Calculations on Mn2FeGa (space group Imm2) with r²SCAN yield a saturation magnetic polarisation Js of 0.21 T and an electron spin polarisation at εF of -40 %. In experiments on Mn2FeGa (tetragonal Heusler (D0_22-type), I4/mmm), the saturation moment per atom is 0.1775 μB (5 K, magnetometry).
Calculations on ScPuNSe2 (space group P4/nmm) with r²SCAN yield a saturation magnetic polarisation Js of 0.44 T and an electron spin polarisation at εF of 73 %.